DFT results

Formula; Symmetry; Theory; Theoretical widest band gap in the vicinity of the Fermi level [eV]; Theoretical highest occupied to lowest unoccupied eigenvalue gap [eV]; experimental value
β-MgMoO4; C2/m; DD-RSH-CAM; 7.480; 7.480; band gap = 4.97 eV (single crystal, optical absorption edge)